Computed values

According to PBE+D3(BJ), ScInNb₂S₄Se₄ [Cm, No. 8] has a mean interatomic distance between indium and its 6 nearest neighbouring atoms of 2.685 Å and a mean interatomic distance between scandium and its 6 nearest neighbouring atoms of 2.620 Å. According to PBE+D3(BJ), N_C in Pb₂CSe₂ [I4̄m2, No. 119] (1/5 substitution) has an average DOS within approximately ±0.4 eV of the Fermi level of 0.334 states/eV per atom. According to GGA-PBE, a (112̄0)-oriented surface of CdHgZn₃S₅ [R3m, No. 160] (3.9-Å-thick slab) has an ionization potential (IP) of 6.04 eV. At the HSE level, Al₆AsNSb₄ [P3m1, No. 156] shows a calculated band gap of 0.00 eV. According to GGA-PBE, a (111)-oriented surface of L12 MnPt₃ [Pm3̄m, No. 221] (4.5-Å-thick slab) has a work function of 5.17 eV. At the GGA-PBEsol level, Hf₄CN₃ [I4/mmm, No. 139] shows an average DOS within approximately ±0.4 eV of the Fermi level of 0.240 states/eV per atom. According to GGA-PBE, a (010)-oriented surface of InGa₂P₃ [Imm2, No. 44] (11.8-Å-thick slab) (remark: doubtful: the k-points may have missed a band edge, or a crossing of bands) has an EA of 4.22 eV. According to GGA-PBE, a (010)-oriented surface of TiAl [C2/m, No. 12] (4.4-Å-thick slab) has an average DOS within approximately ±0.2 eV of the Fermi level of 0.908 states/eV per atom. At the PBE+D3(BJ) level, As2Se3 [P21/c] shows a V/N of 23.9 Å3/atom. Experimentally, it has a volume of 25.62 Å³/atom (diffraction). According to DFT-LDA, a film, in (101̄0) orientation, of Nb₂C (~8 Å thick, outermost Nb replaced by Ti) (remark: doubtful) has a work function of 2.56 eV. At the r²SCAN level, vanadium replacing Mo in tetragonal Sr₂ZnMoO₆ (1/4 substitution) (remark: doubtful) shows a total spin moment m_s of the cell of 1 Bohr magnetons. According to r²SCAN, a (101̄0)-oriented surface of hexagonal CdTe (16.2-Å-thick slab) has an EA of 3.97 eV. Measurements on CdTe (F-43m) find an electron affinity of 4.28 eV. According to DFT-LDA, a (010)-oriented surface of PtNiGe₂ [P2₁/m, No. 11] (3.6-Å-thick slab) (remark: doubtful: it includes the strain energy of another functional's geometry) has a surface formation energy of 1.50 J/m^2. At the PET-MAD-S 1.6 (machine-learned potential) level, Y2ZnCu [Fm-3m] shows a ΔH_f of -0.33 eV per atom. At the GGA-PBE level, Nb₂AlGa₅ [Cmmm, No. 65] shows a V/N of 16.0 Å3/atom. According to GGA-PBE, the (11-20) surface of Co3ZnSi5 [P3m1] (3.8 Å film) has an average nearest-neighbour interatomic distance of 2.282 Å, a film thickness measured between the outermost atomic centers of 2.097 Å and a minimum interatomic distance of 2.221 Å. At the GGA-PBEsol level, Zn₂BVAs₄ [I4̄, No. 82] shows a frequency of the lowest Γ-point optical mode (negative values denote imaginary frequencies) of 53.78 cm⁻¹. According to PBE+D3(BJ), a (110)-oriented surface of B2 CsCl (23.0-Å-thick slab) has a calculated lowest direct bandgap of 4.505 eV. In the lab, bulk CsCl (Pm-3m) shows a band gap of 8.3 eV. At the GGA-PBE level, the (010) surface of RuAs4 [P21/c] (7.6 Å film) shows a surface formation energy of 1.09 J/m^2. According to LDA+U, Pb substituting for Al in CuAlAsBr [I212121] (under -1.6% of biaxial strain in the (001) plane (on the ordered crystal's own axes), 12.5% Pb) (remark: doubtful) has a total spin moment m_s of the cell of 0.168 Bohr magnetons and a max. atomic spin moment m_s of 0.042 Bohr magnetons. At the DFT-LDA level, TiHf₂NbO₈ [C2/m, No. 12] shows a ΔH_f of -3.43 eV per atom. According to r²SCAN, a (112̄0)-oriented surface of Al₄P₂AsSb [R3m, No. 160] (4.1-Å-thick slab) has an EA of 3.62 eV. According to GGA-PBE, the (100) surface of TiIrO4 [Cmmm] (9.5 Å film) has an average DOS within approximately ±0.2 eV of the Fermi level of 0.581 states/eV per atom. At the GGA-PBE level, N_Ge in Si₄GeC₃ [P4̄3m, No. 215] (dopant: N, 25%) shows an average DOS within approximately ±0.4 eV of the Fermi level of 0.049 states/eV per atom.